Within r²SCAN+D3(BJ)-ATM+SOC, the neutral V(Rh) defect in InRhIrZr in I-4m2, No. 119 (periodic cell with 32 atoms) is found to have a density of electronic states g(E) within roughly 0.4 eV on either side of the Fermi level of 0.353 states/eV per atom.
Within rev-vdW-DF2, Zr substituting for Hf in HfTiNiSi2 in I-4m2 (1 in 5) is found to have a computed gap between the highest occupied and lowest unoccupied levels of 0.000 eV.
Cu4HfSc5 in P4/mmm, No. 123 was studied in DFT-PBEsol, where its density of electronic states g(E) within roughly 0.4 eV on either side of the Fermi level equals 0.934 states/eV per atom.
The Cl(Se) defect in 2H-NbSe2 (1 out of 16) was studied in rev-vdW-DF2 (remark: doubtful: it includes the strain energy of another functional's geometry), where its ΔE_sub equals -1.11 eV.
The neutral Nb(Ag) defect in AgCo3Nb2 in Ama2, No. 40 (36-atom cell, μi = μi(pure element)) was studied in DFT-r2SCAN (remark: doubtful: it includes the strain energy of another functional's geometry), where its defect formation energy equals -2.99 eV.
Within DFT-PBEsol, the (11-20) face of ordered Cd0.2Hg0.6Zn0.2Te in R3m, No. 160 (film 9.1 angstroms in thickness) is found to have an IP of 5.02 eV.
The (10-10) surface of Y2ZrRh3 in P-3m1 (16.3 Å film) was studied in MS-B86bl (remark: doubtful: it includes the strain energy of another functional's geometry), where its γ_surf equals 1.32 J m⁻².
Within GAM, RuCaAsF in P4/nmm, No. 129 is found to have a density of electronic states g(E) within roughly 0.2 eV on either side of the Fermi level of 0.236 states/eV per atom.
Within DFT-r2SCAN, the neutral Li(i) defect in NiNa2H4 in I4/mmm, No. 139 (periodic cell with 35 atoms) is found to have a density of electronic states g(E) within roughly 0.4 eV on either side of the Fermi level of 0.163 states/eV per atom.
Within PET-MAD-S 1.6 (machine-learned potential), InAu4Sb in F-43m, No. 216 is found to have an ω_max(Γ) of the simulation cell of 195.9 cm^-1.
Within DFT-HSE06, the neutral Sb(Cd) defect (6-fold site) in InCd2SbO6 in R3, No. 146 (periodic cell with 30 atoms) is found to have a computed largest gap near EF of 1.366 eV and a computed gap between the highest occupied and lowest unoccupied levels of 0.000 eV.
The Bi(Te) defect in chalcopyrite InCuTe2 (25% Bi-doped) was studied in DFT-PBEsol, where its computed gap between the highest occupied and lowest unoccupied levels equals 0.000 eV.
Within DFT-r2SCAN, a neutral Br vacancy (site 3 of 3) in K2Li3Br5 in C2/m (30-atom cell) (remark: doubtful: the cell's symmetry or starting geometry may have kept it from a lower structure) is found to have a computed largest gap near EF of 4.314 eV and a computed gap between the highest occupied and lowest unoccupied levels of 0.344 eV.
Hf3Sc2N4 in P-3m1, No. 164 was studied in BEEF-vdW, where its density of electronic states g(E) within roughly 0.4 eV on either side of the Fermi level equals 0.317 states/eV per atom.
The (10-10) face of MgS in P6_3mc, No. 186 (film 3.5 angstroms in thickness) was studied in r²SCAN+D3(BJ), where its electron affinity χ equals 3.31 eV.
Within DFT-HSE06, the (100) face of Al2InAs3 in Cmc2_1, No. 36 (film 12.3 angstroms in thickness) is found to have a γ_surf of 0.69 J m⁻².
Within AK13, Cd substituting for Sn in rutile SnO2 in P42/mnm (1 in 8) (remark: doubtful: the moment doesn't fit the electron count, so bands are partly filled on this k-mesh) is found to have a net spin magnetisation per cell of 1.856 μB and a largest atomic spin magnetic moment of 0.224 μB.
The neutral Al(Ag) defect in AlAgYCa in F-43m, No. 216 (32-atom cell, μi = μi(pure element)) was studied in PET-OMAD-S (machine-learned potential), where its defect formation energy equals -0.09 eV.
Within HSE12s, SnAg2Mg in P4/mmm, No. 123 is found to have a density of electronic states g(E) within roughly 0.4 eV on either side of the Fermi level of 0.260 states/eV per atom.
The (010) face of TaCuRb2Se4 in Fddd, No. 70 (film 17.3 angstroms in thickness) was studied in DFT-HSE06, where its electron affinity χ equals 2.78 eV.
Within HISS, the (001) surface of scheelite-type ScVO4 in I41/a (13.2 Å film) is found to have a computed lowest direct bandgap of 4.842 eV. Experiment gives bulk ScVO4 (I41/amd) an optical gap of 3.49 eV (77 K, lowest band of the luminescence excitation spectrum).
Within r²SCAN50, CdTaNbO6 in Cm is found to have a computed VBM–CBM gap of 8.31 eV.
Within r²SCAN+D3(BJ)-ATM, the (100) face of IrRb4O4 in I4/m, No. 87 (film 16.3 angstroms in thickness) (remark: not the ground state; doubtful: it includes the strain energy of another functional's geometry) is found to have a γ_surf of 0.61 J m⁻².
Within DFT-r2SCAN, the neutral v(V) defect in Pt9Fe2V in P4/mmm, No. 123 (periodic cell with 48 atoms) is found to have a density of electronic states g(E) within roughly 0.4 eV on either side of the Fermi level of 0.779 states/eV per atom, a spin polarization ratio near the Fermi energy of -2.42 %, a net spin magnetisation per cell of 43.19 μB and a largest atomic spin magnetic moment of 3.636 μB.
Within DFT (LDA), Ga4Zn8ScLa in C2/m, No. 12 is found to have a density of electronic states g(E) within roughly 0.4 eV on either side of the Fermi level of 0.322 states/eV per atom.
A (001)-oriented slab of PbLiCsSe2 (thickness ≈ 10 Å, indices referred to the ordered cell, Tl substituted for the outermost Cs) was studied in DFT-PBEsol, where its computed lowest direct bandgap equals 1.155 eV.
Within r²SCAN+SOC, In substituting for Ge (6-fold site) in Ta10Ge7 in P-31m (1 in 14) is found to have a ΔE_sub of 2.58 eV.
Sc2CoNiGa10 in P4/mmm was studied in HISS, where its density of electronic states g(E) within roughly 0.4 eV on either side of the Fermi level equals 0.247 states/eV per atom.
Pb substituting for Sn in SnZrNb2S8 in P3m1 (1 in 4) was studied in DFT (LDA), where its density of electronic states g(E) within roughly 0.4 eV on either side of the Fermi level equals 0.367 states/eV per atom.
The (010) surface of Ca2Pd2Bi in C2/c (5.6 Å film) was studied in DFT-r2SCAN, where its computed VBM–CBM gap equals 0.00 eV.
ordered GaP0.4Sb0.6 in R3m, No. 160 was studied in DFT-PBEsol, where its Hill shear modulus equals 36.46 GPa, its VRH Young's modulus equals 91.10 GPa, its elastic stiffness c11 equals 113.6 GPa, its elastic stiffness c12 equals 35.25 GPa, its elastic stiffness c13 equals 29.99 GPa and its elastic stiffness c33 equals 127.8 GPa.
Nb5Mo4Al in P4/mmm was studied in DFT-r2SCAN, where its density of electronic states g(E) within roughly 0.4 eV on either side of the Fermi level equals 0.627 states/eV per atom.